Simulation summary

At the r2SCAN meta-GGA level, tetragonal AlPt3 (space group No. 127) shows a theoretical E_gap of 0.00 eV.
At the r2SCAN meta-GGA level, Ca6InSbO2 (space group Fm-3m) shows a ΔEf of -1.79 eV atom⁻¹.
At the r2SCAN meta-GGA level, the Th2N2Se(01-11) surface (space group No. 164) shows a surface energy of 0.82 J/m^2.
At the DFT code (PBEsol) level, Si: silicon with 1 C and 2 N added, and 1 Si removed, structure fbf3cd shows an E − E_start of -3.79 eV.
According to a learned potential, on a structure that the potential relaxed and DFT didn't, Al3Na3P4O16 (space group No. 148) has a volume of the MLFF-optimized structure without DFT optimization of 10.72 Å^3/atom, a formation energy from a machine-learning potential on its own relaxed structure without DFT relaxation of -2.841 eV atom⁻¹ and an energy relative to competing phases from a machine-learning potential, on a geometry optimized with the potential but not with DFT of 52 meV per atom.
According to r2SCAN meta-GGA, AlNaGe3O8 (space group No. 1) has an atomic volume of 10.2 Å^3/atom.
At the r2SCAN meta-GGA level, Ir2LaCaP (space group No. 5) shows a mass density of 9.49 g/cm3, a decomposition energy (negative if stable) of 155 meV per atom, a cohesive energy of 5.63 eV atom⁻¹ and an electronic density of states at the Fermi level N(EF) of 0.40 per eV per atom.
At the r2SCAN meta-GGA level, Cu4YLa (space group No. 191) (remark: metallic, and in good metals electrons carry most of the heat) shows a Debye average elastic wave velocity (vm) of 1.81 km s⁻¹, a maximum sound velocity over all directions of 4.20 km s⁻¹, a slowest speed of sound in any crystal direction of 1.51 km s⁻¹, a polycrystalline acoustic impedance of 26.8 MRayl and a minimum lattice thermal conductivity at room temperature (Cahill model) of 0.52 W m-1 K-1.
At the r2SCAN meta-GGA level, Cr3VB4 (space group No. 8) shows a ΔEf of -0.54 eV atom⁻¹.
At the DFT code (r2SCAN) level, sodium-doped Cu2O with a dopant concentration of 10^18 cm⁻³, grown at 900 °C with anion share 0.4 and a hydrogen partial pressure of 10^0 bar (remark: hydrogen from H2 or its compound with the anion, whichever gives it the lower chemical potential) shows a log₁₀ of the concentration of compensating charges in cm⁻³ of 16.23.
According to r2SCAN+D4, AuSe (space group No. 10) has a ΔEf of -0.07 eV atom⁻¹. When AuSe (C2/m) is measured, the formation enthalpy is -7.95 kJ/mol, or -0.0412 eV/atom (powder, 298.15 K, Knudsen effusion vapour pressure).
According to VASP (PBE), ⅓ CH3 + ⅓ H + ⅓ N on the C face of 3C-SiC(111) has a grafting energy (ΔE_graft) of -0.127 eV per site, an ionization potential of 4.54 eV and an electron affinity χ of 3.19 eV.
At the r2SCAN+rVV10 level, TaNa2KTe4 (space group No. 121) shows a magnetic moment of 0.00 μB/atom.
According to r2SCAN meta-GGA, fluorite-type MgF2 (space group No. 225) has a ΔEf of -3.68 eV atom⁻¹. In experiments on MgF2 (P42/mnm), the formation enthalpy is -1113 kJ/mol, or -3.845 eV/atom (298 K).
According to the learned potential PET-MAD (on structures that it relaxed and DFT didn't), AlMgNaF6 (space group No. 188) (ion: Na, by: vacancy) has a sodium vacancy migration energy Em (machine-learning interatomic potential) of 1.11 eV and a MLIP migration energy for three-dimensional vacancy-mediated Na diffusion of 1.17 eV.
At the HSE06 hybrid DFT level, Li5Rb3GeO6 (space group No. 66) shows a theoretical E_gap of 4.13 eV.
At the VASP (PBE, half hole) level, the H–Si(μ-O)Si–Cl surface dimer (strain ε = +1%) shows a ΔEB(Si 2p) of the right atom of 1.74 eV.
According to r2SCAN meta-GGA, GaCl2 (space group No. 52) has a mass density of 2.81 g/cm3, a decomposition energy (negative if stable) of 14 meV per atom and a cohesive energy of 2.97 eV atom⁻¹. Measurements on GaCl2 (Pnna) find a density of 2.74 g/cm³.
At the a learned potential, on slabs that it relaxed and DFT didn't level, SnBaF4 (space group No. 129) shows an area-weighted surface energy of the Wulff shape (MLIP-relaxed slabs, no DFT relaxation) of 0.20 J/m^2, an area fraction of the dominant facet family in the Wulff shape (MLIP-relaxed slabs, no DFT relaxation) of 58 %, a flatness of the Wulff polyhedron based on surface slabs relaxed only with a machine-learned force field of 4.14, an elongation of the equilibrium crystal shape from slabs relaxed with a machine-learned potential rather than DFT of 1 and a Wulff shape sphericity (MLIP-relaxed slabs, no DFT relaxation) of 0.68.
At the r2SCAN+rVV10 level, SnThBr6 (space group No. 174) shows an atomic volume of 30.2 Å^3/atom.
According to HSE06 hybrid DFT, SnHfBr6 (space group No. 148) has a theoretical smallest direct gap of 2.99 eV.
At the r2SCAN meta-GGA level, CdBaRb2F6 (space group No. 4) shows a magnetic moment of 0.00 μB/atom.
At the r2SCAN+rVV10 level, CaOHI (space group No. 62) shows a ΔEf of -2.02 eV atom⁻¹.
According to HSE06+D3, ScCuSe2 (space group No. 156) has a theoretical smallest direct gap of 2.27 eV, a mass density of 5.49 g/cm3 and a decomposition energy (negative if stable) of 16 meV per atom. In experiments on ScCuSe2 (trigonal, P-3), the density is 5.39 g/cm³ (X-ray).